First-principles data

AsS (C2/m) | rVV10 | lattice parameter a: 12.92 Å | lattice constant b: 3.453 Å | c-axis lattice parameter: 4.393 Å | crystallographic density D$_x$: 3.653 g/cc | average nearest-neighbour interatomic distance: 2.338 Å | average bond length from S to its 2 closest atoms: 2.338 Å; vs observed: AsS (pararealgar, P21/c): density = 3.5 g/cm³ (from X-ray cell)
ordered In$_{0.8}$Al$_{0.2}$N (Imm2), +2.4% strain along the [010] axis, no transverse cell relaxation | SevenNet-l3i5 (machine-learned potential) (remark: without LO-TO splitting) | highest phonon wavenumber at q = 0 (without LO–TO splitting): 632 cm⁻¹
Mn5Al3 (Im-3m) | GGA-PBEsol | atomic volume: 12 A^3/atom
Pb$_7$CdTe$_8$ (Pmmm) | GGA-PBEsol | Θ$_D$ (elastic): 176.9 K
Zr$_3$Zn (Pmmm) | r²SCAN (remark: doubtful) | mean magnitude of the group velocity on the Fermi surface: 2.643 10⁵ m/s
TiIr$_2$Ga (I4/mmm) | HSE | DOS near E$_F$ (about ±0.2 eV): 0.194 states/eV per atom | mean magnitude of the group velocity on the Fermi surface: 9.152 10⁵ m/s
CuAu-ordered CuAlSe$_2$ (P$\bar{4}$m2), ε_[110] = -0.8%, uniaxial | rVV10 | minimum optical phonon frequency ω$_{min}$ at the Γ point (imaginary modes negative): 11.36 cm⁻¹
SrNi2As2 (I4/mmm) | r²SCAN | crystallographic density D$_x$: 6.488 g/cc | average nearest-neighbour interatomic distance: 2.532 Å | lattice parameter a: 4.088 Å | c-axis lattice parameter: 10.87 Å | avg. NN distance at the Ni site (4 neighbors): 2.342 Å; vs observed: a = 4.137, c = 10.188 Å (ThCr2Si2-type tetragonal, single crystal, 124 K, single-crystal x-ray diffraction)
MgMo$_4$AlC$_2$ (P$\bar{6}$m2) | MACE-MPA-0 (machine-learned potential) | ΔE$_f$: -0.1 eV atom⁻¹
Y$_2$ZrN$_3$ (P$\bar{3}$m1), at a pressure of 4 GPa | GGA-PBEsol | DOS near E$_F$ (about ±0.2 eV): 0.186 states/eV per atom
Ca$_2$AgZn (P4/mmm) | DFT-LDA | atomic volume: 23 A^3/atom
Y$_6$BiO$_{12}$ (R$\bar{3}$), ε_[0001] = -0.8%, uniaxial | r²SCAN | minimum optical phonon frequency ω$_{min}$ at the Γ point (imaginary modes negative): 126.5 cm⁻¹
beta-GaS (P6$_3$/mmc), sheared by +2.4% between the [1$\bar{1}$00] and [0001] axes | HSE06+D3 | calculated bandgap: 2.5 eV; vs observed: unstrained GaS (P63/mmc): band gap = 2.5 eV
Sn2PbS2I2 (C2/m) | SCAN+rVV10 | ΔE$_f$: -0.6 eV atom⁻¹
BaPdO$_3$ (P6$_3$mc) | QSGW | calculated minimum direct band gap: 4.198 eV
ZnGa$_2$SnN$_4$ (Pmm2) | PET-OMAD-S (machine-learned potential) | isotropic shear modulus μ (Hill approximation): 77.89 GPa | E$_{Hill}$: 200.0 GPa | ν (Hill average): 0.284 | polycrystalline longitudinal sound velocity: 6.379 km/s | transverse wave speed c$_T$ in a polycrystalline solid: 3.504 km/s | Θ$_D$ (elastic): 502.2 K
open-framework Si (Si24) (Cmcm), +1.6% uniaxial strain along [010] | BEEF-vdW (remark: without LO-TO splitting) | highest phonon wavenumber at q = 0 (without LO–TO splitting): 512 cm⁻¹; vs observed: unstrained Si (diamond cubic, Fd-3m): highest zone-centre phonon = 520 cm⁻¹ (single crystal, micro-Raman)
KMgAuSe$_2$ (P2/c) | HSE | calculated bandgap: 3.0 eV
BaMgGa$_3$ (F222) | HSEsol | calculated bandgap: 0.0 eV
Cs$_2$NaIrCl$_6$ (Fm$\bar{3}$m), ε_[110] = -0.8%, uniaxial | PET-OMAD-S (machine-learned potential) | E$_{strained}$ − E$_{unstrained}$: 0.157 meV per atom | uniaxial stress (tension positive): -0.246 GPa
CsRbLu2O4 (P-6m2) | HSE | calculated bandgap: 4.3 eV
LiTaSe$_3$ (R3c) | r²SCAN | ΔE$_f$: -0.9 eV atom⁻¹
ordered Zr$_2$Ge$_{0.5}$Si$_{0.5}$ (I422) | PET-OMat-S (machine-learned potential) (remark: without LO-TO splitting) | highest phonon wavenumber at q = 0 (without LO–TO splitting): 314 cm⁻¹
BeHg$_3$S$_2$Se$_2$ (Fmm2), biaxial ε$_∥$ = +1%, (001) plane | TM | atomic volume: 24 A^3/atom
YRuAl (P$\bar{6}$2m) | PET-OMAD-S (machine-learned potential) | minimum optical phonon frequency ω$_{min}$ at the Γ point (imaginary modes negative): 110.2 cm⁻¹
Al$_3$B$_2$As$_5$ (Imm2) | GGA-PBEsol (remark: doubtful) | mean electronic dielectric constant ε$_∞$: 11.13 | n$_{avg}$ (long-wavelength limit, mean over directions): 3.336
ordered Mg$_{0.8}$Zn$_{0.2}$O (C2/m) | HSE (remark: doubtful: it includes the strain energy of another functional's geometry) | ΔE$_f$: -2.6 eV atom⁻¹
SrCa$_3$Ag$_6$Ge$_2$ (R3m) | PET-MAD-S 1.6 (machine-learned potential) | atomic volume: 22 A^3/atom
NbOsAs (F$\bar{4}$3m) | PBEsol+DMFT | largest long-lived d-shell local moment in the paramagnetic state: 0.035 μ_B | maximum instantaneous local moment of a d shell: 1.646 μ_B
Y2AlSi2 (Immm) | HSE12s | atomic volume: 20 A^3/atom; vs observed: volume = 20.17 Å³/atom (diffraction)
ZrCoAs (F$\bar{4}$3m) | HSE | minimum optical phonon frequency ω$_{min}$ at the Γ point (imaginary modes negative): 227.7 cm⁻¹
MgScTa (I4mm) | GGA-PBEsol | Θ$_D$ (elastic): 270.0 K